Computed values

At the PBEsol level, ordered Mg0.5Zn0.5O (space group R3m) (at 4 gigapascals) shows a calculated lowest direct band-gap energy E_dir of 1.454 eV. Experiment gives Mg0.5Zn0.5O (alloy, P63mc) a band gap of 4.5 eV (film).
According to r2SCAN, CoIr2Ni5Si8 (space group Pm) (biaxially strained by +4.5% in the (001) plane, cell otherwise fixed) has a calculated band-gap energy of 0.00 eV.
At the PBEsol level, manganese metagermanate (space group R-3) (lattice parameters set to MnSnO3 values) shows an average nearest-neighbor distance ⟨dNN⟩ of 2.020 Å and a ⟨d⟩ from the Ge site to its 6 NNs of 1.999 Å.
At the HSE06 level, WSeTe (space group P3m1) shows a calculated band-gap energy of 1.04 eV.
According to PBE, IrO4Pt (space group Cmmm) (+2% strain applied along the [100] axis) has a lattice constant a of 6.563 Å, a cell parameter along the b axis of 6.470 Å, a length of lattice vector c of 3.190 Å, a density of 11.06 g cm⁻³, an average nearest-neighbor distance ⟨dNN⟩ of 2.001 Å and a shortest O–neighbor distance in the first coordination shell of 1.975 Å.
According to rVV10, Zr4S2Se3Te3 (space group P3m1) has a calculated band-gap energy of 0.00 eV.
According to LDA+U, La2FeBiO6 (space group R-3) (remark: not the ground state) has a maximum site-projected spin moment of 4.292 μB.
At the PBE level, antimony (space group P63/mmc) shows a compression modulus of 51 GPa. Experimentally, Sb (R-3m) has a bulk modulus of 38.3 GPa (298 K, isothermal).
According to PBEsol, BiLaO3 (space group R3c) (-1% strain applied along the [0001] axis) has a calculated lowest direct band-gap energy E_dir of 3.299 eV.
According to vdW-DF2, hollandite Ir4KO8 (space group I4/m) (+1% strain applied along the [001] axis) (remark: doubtful: the average over energy may be far from the value at the Fermi level itself, and can even change the other way) has a density of electronic states g(E) within roughly 0.4 eV on either side of the Fermi level of 0.547 states/eV per atom.
According to GW (G0W0@PBE), half-Heusler titanium cobalt antimonide (space group F-43m) has a calculated lowest direct band-gap energy E_dir of 2.001 eV.
According to PBE+U, Mn4O9Rb2 (space group P42/m) has a maximum site-projected spin moment of 3.020 μB.
According to CHGNet 0.3.0 (machine-learned potential), ordered In0.75Al0.25P (space group Cm) (-2.4% strain applied along the [001] axis) has an E_strained − E_unstrained of 1.334 meV/atom and a uniaxial stress (+ tensile, − compressive) of -0.754 GPa.
At the PBE level, C2GaTa (space group R3m) (lattice parameters set to GaVC2 values) (remark: without LO-TO splitting) shows a top zone-centre optical mode of 837 cm-1.
At the MACE-MPA-0 (machine-learned potential) level, Cu3Te2Se (space group P-6m2) shows a formation enthalpy of -0.04 eV/atom.
According to PET-OMat-S (machine-learned potential), Nb2O8VW (space group Pm) (+3% strain along [100], no Poisson relaxation) (remark: doubtful: it relaxed to a cell whose proportions differ from the given one's by over 8%) has an E_strained − E_unstrained of 7.586 meV/atom and a uniaxial stress (+ tensile, − compressive) of 6.530 GPa.